H4CoO2BrCl (Cm, No. 8), spins alternating (010) planes | DFT (PBE) | total magnetic moment per atom 0.00 Bohr magnetons per atom
Mn5FeGe2 (Amm2), +1.5% shear strain between [100] and [010] | DFT (PBEsol) | ⟨d_NN⟩ 2.470 angstrom | shortest Mn nearest-neighbour distance 2.446 angstrom | distance from manganese to the furthest atom in its first coordination sphere 2.647 angstrom
CaCdAsI (Pmm2, No. 25), at 1 GPa | DFT (r2SCAN) | CBM effective mass 0.22 mₑ
CoPt2NiGe4 (Pm, No. 6), +0.8% uniaxial strain along [100] | DFT (PBEsol) | average DOS within approximately ±0.2 eV of the Fermi level 0.354 states/eV per atom | strain energy 0.410 meV atom⁻¹ | σ (uniaxial, tension positive) 1.034 GPa
B2NP (P3m1, No. 156) | hybrid DFT (HSE06) | calculated direct band gap 1.822 eV
CuBiOTe (P4/nmm, No. 129), -1% biaxial strain in the (001) plane | DFT (r2SCAN) | volume 19.4 Å³/atom
TiNbRu2 (Fm-3m, No. 225) | SevenNet-0 (machine-learned potential) (remark: without LO-TO splitting) | highest phonon wavenumber at q = 0 (without LO–TO splitting) 166 cm^-1
AlPbO2 (P63/mmc, No. 194) | MACE-MPA-0 (machine-learned potential) | volume 18.2 Å³/atom
TiWAl (P-6m2), at 5 GPa | DFT (PBE) | calculated band gap 0.00 eV
MoWO5 (I4mm, No. 107) | revTPSS (remark: doubtful: it includes the strain energy of another functional's geometry) | heat of formation -1.70 eV atom⁻¹
RuNi (R-3m, No. 166), +3% biaxial strain in the (0001) plane | DFT (PBEsol) | average DOS within approximately ±0.2 eV of the Fermi level 1.406 states/eV per atom | average band velocity magnitude at E_F 3.614 10⁵ m/s | strain energy 37.33 meV atom⁻¹ | average in-plane normal stress (+ tensile, − compressive) 15.64 GPa
Pt4SiGe3 (Pm) | DFT (PBEsol) | a-axis length 5.710 angstrom | lattice constant b 3.681 angstrom | lattice constant c 6.036 angstrom | crystal density 13.43 g/cm3 | ⟨d_NN⟩ 2.465 angstrom | cell angle beta (conventional cell) 90.18 degrees
cubic perovskite KTaO3, -3.6% biaxial strain in the (001) plane | DFT-LDA (remark: without LO-TO splitting) | highest phonon wavenumber at q = 0 (without LO–TO splitting) 732 cm^-1 [experiment: unstrained KTaO3 (cubic perovskite, Pm-3m): highest zone-centre phonon 838 cm⁻¹ (295 K, infrared reflectance)]
hcp Zn, at 2 GPa | SCAN | calculated band gap 0.00 eV [experiment: Zn (P63/mmc) at ambient pressure: band gap 0 eV (a metal, no gap)]
MgPbSSe (P3m1) | DFT (PBEsol) | lowest q = 0 optical phonon frequency ν_opt (minus sign if imaginary) 27.98 cm^-1 | mean electronic dielectric constant ε_∞ 6.303
Sr4P3 (I-43d) | DFT (PBE) (remark: doubtful) | average DOS within approximately ±0.4 eV of the Fermi level 0.622 states/eV per atom